Simulation summary

With GGA-PBEsol, we obtain for a sheet of MoSnSSe3 a calculated VBM–CBM gap of 0.00 eV. With GGA-PBEsol, we obtain for Hf2TiMoN4 (P4mm) (at 3 GPa) a calculated VBM–CBM gap of 0.00 eV. With PBE+D3(BJ), we obtain for BiIn3Se2Te4 (Cm) a calculated VBM–CBM gap of 0.00 eV. With PBE0@PBE, we obtain for ordered Mo0.5W0.5O3 (No. 99) (-2.4% biaxial strain in the (001) plane, other dimensions held) a calculated VBM–CBM gap of 2.35 eV. With HSE, we obtain for TaPb2ScO6 (No. 25) (-0.5% biaxial strain in the (001) plane) a calculated VBM–CBM gap of 3.53 eV. With HSEsol, we obtain for 3R-MoS2 a calculated VBM–CBM gap of 1.28 eV. Experimentally, Mg0.5Zn0.5O (alloy, P63mc) has a band gap of 4.5 eV (film). With GGA-PBE, we obtain for ordered Mg0.5Zn0.5O (No. 115) a calculated VBM–CBM gap of 1.89 eV. In experiments on unstrained BaZr0.5Sn0.5O3 (alloy, Pm-3m), the band gap is 4.2 eV (UV-vis diffuse reflectance at room temperature). With revTPSS, we obtain for Ba2ZrSnO6 (P4/mmm) (-2% uniaxial strain along [110]) a calculated VBM–CBM gap of 3.78 eV. With LDA, we obtain for MnCrTe2 (No. 51) (started as Pmma) a calculated VBM–CBM gap of 0.00 eV. Calculations on a sheet of ordered GaSe0.5S0.5 (-1% biaxial strain in its plane) with HSE03 yield a calculated VBM–CBM gap of 2.96 eV. Calculations on InAuS2 (No. 156) with HSE yield a calculated VBM–CBM gap of 0.00 eV. With r²SCAN, we obtain for AlInO3 (No. 155) a calculated VBM–CBM gap of 3.24 eV. Measurements on KTa0.5Nb0.5O3 (alloy) find a band gap of 3.6 eV. With HSE06@PBE, we obtain for NbTaK2O6 (No. 225) a calculated VBM–CBM gap of 3.67 eV. With LDA, we obtain for TiCaB4C4 (No. 83) a calculated VBM–CBM gap of 0.00 eV. As measured, PbO (P4/nmm) has a band gap of 1.92 eV (α-PbO litharge, tetragonal). Calculations on α-PbO (P4/nmm) with HSE06@PBE yield a calculated VBM–CBM gap of 1.98 eV. In the lab, unstrained CdS (P63mc) shows a band gap of 2.4 eV (bulk). Calculations on hexagonal CdS (+2.4% biaxial strain in the (11-20) plane) with HSE06@PBE yield a calculated VBM–CBM gap of 1.90 eV. In the lab, unstrained Bi2Se3 (tetradymite type, R-3m) shows a band gap of 0.28 eV. Calculations on rhombohedral Bi2Se3 (R-3m) (+3% biaxial strain in the (0001) plane, other dimensions held) with GGA-PBE yield a calculated VBM–CBM gap of 0.15 eV. With HSE06@PBE, we obtain for AlInGa2As4 (P-4m2) (-2.25% uniaxial strain along [110]) a calculated VBM–CBM gap of 1.04 eV. With HSE06@PBE, we obtain for Ca2SbCl (P3m1) a calculated VBM–CBM gap of 1.88 eV. With PBE+D4, we obtain for CaCs2H2Cl2 (No. 123) a calculated VBM–CBM gap of 3.81 eV. With MS2, we obtain for Cu3PS4 (No. 6) (+1.6% biaxial strain in the (001) plane) a calculated VBM–CBM gap of 0.00 eV. Calculations on Ni2PtZrSi4 (No. 6) (at 16 GPa) with GGA-PBEsol yield a calculated VBM–CBM gap of 0.00 eV. With vdW-DF-cx, we obtain for CrWTaC (No. 164) (+1.2% uniaxial strain along [0001]) a calculated VBM–CBM gap of 0.00 eV. As measured, unstrained GaInO3 (β-Ga2O3 type, C2/m) has a band gap of 3.3 eV (approximate). Calculations on GaInO3 (No. 155) (+1% biaxial strain in the (0001) plane) with HSE06@PBE yield a calculated VBM–CBM gap of 3.07 eV. With HSE, we obtain for a sheet of ScAsSe2Te a calculated VBM–CBM gap of 1.86 eV. With r²SCAN, we obtain for W2MoTa (No. 216) a calculated VBM–CBM gap of 0.00 eV. In the lab, unstrained TiBaO3 (tetragonal, P4mm) shows a band gap of 3.3 eV. Calculations on tetragonal perovskite TiBaO3 (-0.5% uniaxial strain along [100]) with HSE yield a calculated VBM–CBM gap of 3.28 eV. Calculations on CrTa2N3 (No. 187) (at 4 GPa) with rSCAN yield a calculated VBM–CBM gap of 0.00 eV. Calculations on SnHfO4 (Cmmm) with AM05 yield a calculated VBM–CBM gap of 2.26 eV. Calculations on NbTiAl10 (P312) with vdW-DF-cx yield a calculated VBM–CBM gap of 0.00 eV. Calculations on AlGaIn2O6 (No. 146) (-1.5% uniaxial strain along [1-100]) with HSE06@PBE yield a calculated VBM–CBM gap of 3.79 eV. Calculations on Ge4S2SeTe (No. 6) (+2% biaxial strain in the (001) plane) with HSE06@PBE yield a calculated VBM–CBM gap of 1.26 eV.